formula, space group, case, method, remark, result
K2Ti3O7, P2_1/m, -, HSE06, -, calculated Eg (direct) 4.83 eV
HfSb2O6, P3, -, r2SCAN+rVV10, -, ΔHf -2.16 eV/atom
LiAs, P212121, -, r2SCAN, -, highest hole effective mass in any crystal direction 1.57 m_e; energy separation between the highest and second-highest valence bands at the VBM k-point 0.85 eV; minimum interband spacing to the next-higher band over near-edge electron states 0.02 eV; minimum splitting between the top two valence bands near the VBM 0.62 eV; energy separation between the CBM and the opposite-spin conduction band edge 0.00 eV; energy separation between the VBM and the opposite-spin valence band edge 0.00 eV
PtGe2, Pnnm, pH: 7, "a Pourbaix diagram (r2SCAN, with tabulated energies of ions and oxides)", -, "thermodynamic driving force for aqueous decomposition at pH 7 and a potential of 1.23 V 3.63 eV/atom; dissolved plus gaseous atom fraction on an O- and H-free basis (pH = 7, E = 1.23 V) 67 %; PBR based on oxygen-containing solid products (pH 7, 1.23 V) 0.6"
LiNb2N3, Immm, -, r2SCAN, -, ΔHf -1.24 eV/atom
Th2PaPd5, Amm2, -, r2SCAN, -, atomic volume 21.3 A^3/atom
Na2NiO2, Immm, -, the Bethe-Salpeter equation (on r2SCAN's bands), -, BSE binding energy of the lowest singlet exciton 1.856 eV; splitting between the lowest singlet and the lowest bright exciton 1313 meV; total oscillator strength per unit volume of the lowest-energy bright exciton 0.25 per nm³; oscillator strength of the first bright exciton along its strongest polarization direction 0.7 per nm³; singlet–triplet exchange splitting of the lowest exciton 888.5 meV
PaPt5Si, P4/mmm, -, r2SCAN, -, logarithmic average phonon frequency ω_log in r2SCAN 9.0 meV; r2SCAN London penetration depth λL in the clean limit 82 nm; clean-limit coherence length (r2SCAN) 548 nm; λ⟨ω²⟩ (r2SCAN) 107 meV²
Bi2TeS2, R3m, -, r2SCAN+D4, -, highest hole effective mass in any crystal direction 1.24 m_e; energy separation between the highest and second-highest valence bands at the VBM k-point 0.46 eV; Nv*K* (holes) 3.4
Mg5TaO3N3, C2/m, -, "at 0 K, the Pockels tensor", -, largest clamped electro-optic coefficient 0.00 pm/V; maximum clamped n³r/ε (ε along the applied field) 0.00 pm/V; constant-strain EO figure of merit n³r in the most favorable direction 0.0 pm/V
CdCl2-type NiI2, R-3m, -, r2SCAN+rVV10, -, CBM effective mass 1.70 m_e
LaIn2, Imma, -, PBEsol, -, Allen–Dynes logarithmic average frequency 9.7 meV; London magnetic penetration depth of the defect-free crystal 88 nm; clean-limit coherence length 1015 nm; λ × mean-squared phonon energy 53 meV²
ReTc, Pmma, -, linear response in PBEsol, -, total EPC strength 0.82
LaPd2Ga3, P6/mmm, -, r2SCAN+rVV10, -, current spin polarization (I_maj − I_min)/(I_maj + I_min) 0.0 %; square root of the Fermi-surface average of v_F² 7.59 10⁵ m/s; minimum plasma frequency over all directions 4.89 eV; ρλ 12.8 10⁻¹⁶ Ω m²; ρ0λ along the optimal transport axis 11.3 10⁻¹⁶ Ω m²; highest ρλ among the transport axes 17.3 10⁻¹⁶ Ω m²
stumpflite (PtSb), -, -, r2SCAN+rVV10, -, solar absorptance of a flat surface 29 %; quasi-static Q_LSPR (−ε1/ε2) at 633 nm 0.79; reflectivity at 633 nm 70 %; light transmittance τv of a layer of thickness 10 nm under daylight illumination 24 %; polarization contrast in reflectance at 633 nm 12 points; imaginary part of the interband dielectric function averaged over 800–2500 nm 41.9
Li2TiWO6, Pc, -, r2SCAN, -, atomic volume 10.4 A^3/atom
Na6Te5, Imm2, -, r2SCAN, -, ΔHf -0.86 eV/atom
perite (PbBiO2Cl), -, -, r2SCAN, without LO-TO splitting, highest Γ-point phonon frequency 540 cm⁻¹
LiInSnO4, Imma, -, HSE06, -, ΔHf -1.75 eV/atom
RbCu4S3, P4/mmm, -, r2SCAN, -, atomic volume 17.9 A^3/atom
LiY3SiS7, P6_3, -, r2SCAN+rVV10, -, density 3.69 g/cm^3; E_coh 5.36 eV/atom
Ca3Rh2H9, P-3m1, -, PBEsol, -, magnetic moment 0.00 μB per atom
LuPt2Te6, P-3m1, element: Te, "r2SCAN, with a core hole", -, average Te 3d5/2 binding energy (core-hole method) 572.43 eV; largest Te 3d5/2 core-level shift between any two sites 1.43 eV
Pb2HgBr6, P-1, -, rev-vdW-DF2, -, atomic volume 34.0 A^3/atom